First-principles data

HfPtSe2Te2 (P-3m1)
functional: rev-vdW-DF2
mean atomic volume: 25 Å³ per atom

Cu2ZnGeTe4 (Ama2, orthorhombic), uniaxial [010] strain of +0.75%
functional: PBEsol
mean atomic volume: 27 Å³ per atom

S (Pm-3m), at 1.5 GPa
functional: HSE12s
mean atomic volume: 16 Å³ per atom
expt.: S (Fddd) at ambient pressure: volume 25.76 Å³/atom (298 K, diffraction)

YCuS2 (C2/m, monoclinic)
functional: PET-OMAD-S (machine-learned potential)
mean atomic volume: 20 Å³ per atom
expt.: YCuS2 (Pnma): volume 21.06 Å³/atom (diffraction)

CsAuSe2 (P4/mbm, tetragonal), 1 GPa
functional: r2SCAN
mean atomic volume: 32 Å³ per atom

LaAlF6 (Fm-3m, cubic)
functional: rSCAN
mean atomic volume: 18 Å³ per atom

ScSeO (P-1, triclinic)
functional: HSE06
mean atomic volume: 19 Å³ per atom

AlB2-type ZrB2, uniaxial [0001] strain of +1%
functional: HSE06
mean atomic volume: 10 Å³ per atom
expt.: unstrained ZrB2 (P6/mmm): volume 10.18 Å³/atom (diffraction)